Task: estimate the r²SCAN+U result for orthorhombic MnGeSbO6 (Pmn21).
Answer: volume per atom 10.7 Å³/atom

Task: estimate the r²SCAN result for NiMnTi2N4 (P21/m).
Answer: volume per atom 10.8 Å³/atom

Q: What does r²SCAN+rVV10 give for orthorhombic AgAsSe3 (Cmce)?
A: The volume per atom is 26.3 Å³/atom.

Q: What does r²SCAN+U+rVV10 give for CrSi4O11 (P1)?
A: The volume per atom is 14.4 Å³/atom.

Q: What does r²SCAN+rVV10 give for hexagonal Mn2Ta9S6 (P-62m)?
A: The volume per atom is 17.8 Å³/atom.

Q: What does r²SCAN give for cubic WSi (P213)?
A: The volume per atom is 14.3 Å³/atom.

Task: estimate the r²SCAN result for tetragonal Fe8Rh3Pd (P4/mmm).
Answer: volume per atom 12.9 Å³/atom

Q: What does r²SCAN+rVV10 give for triclinic CuPI5 (P1)?
A: The volume per atom is 35.3 Å³/atom.

Task: estimate the r²SCAN result for cubic Ti3Mn3O (Fd-3m).
Answer: volume per atom 12.7 Å³/atom

Q: What does r²SCAN give for tetragonal TaRhZn (P4/mmm)?
A: The volume per atom is 15.1 Å³/atom.

Task: estimate the r²SCAN result for monoclinic AgTiVO5 (P21/m).
Answer: volume per atom 12.5 Å³/atom

Q: What does r²SCAN give for trigonal Y9ScB14O3 (P3m1)?
A: The volume per atom is 12.3 Å³/atom.

Task: estimate the r²SCAN+U result for monoclinic Ni2V2O7 (nickel(II) pyrovanadate) (C2/c).
Answer: volume per atom 13.2 Å³/atom
In the lab, Ni2V2O7 (P21/c) shows a volume of 11.33 Å³/atom (diffraction).

Task: estimate the r²SCAN+rVV10 result for Ti2Au5As2 (I4/mmm).
Answer: volume per atom 18.1 Å³/atom

Task: estimate the r²SCAN result for monoclinic CaBi2SiO6 (P21/c).
Answer: volume per atom 14.9 Å³/atom

Q: What does r²SCAN give for triclinic Ga2MoO5 (P-1)?
A: The volume per atom is 11.3 Å³/atom.

Task: estimate the r²SCAN result for inverse Heusler Mn2CoSi (F-43m).
Answer: volume per atom 11.2 Å³/atom

Q: What does r²SCAN give for orthorhombic Ga2HfTaN5 (Pca21)?
A: The volume per atom is 11.5 Å³/atom.

Q: What does r²SCAN give for trigonal Zr2TiC3 (P-3m1)?
A: The volume per atom is 12.1 Å³/atom.

Task: estimate the r²SCAN+rVV10 result for orthorhombic AgBi3 (Cmce).
Answer: volume per atom 28.4 Å³/atom

Q: What does r²SCAN give for monoclinic Cs2Au2HgBi2 (C2/m)?
A: The volume per atom is 46.4 Å³/atom.

Task: estimate the r²SCAN+rVV10 result for monoclinic Na2Cd3Se2S4 (C2).
Answer: volume per atom 24.1 Å³/atom

Task: estimate the r²SCAN+rVV10 result for Sc2SnSe5 (C2/m).
Answer: volume per atom 25.1 Å³/atom

Task: estimate the r²SCAN result for orthorhombic HfMoRu (Pnma).
Answer: volume per atom 17.7 Å³/atom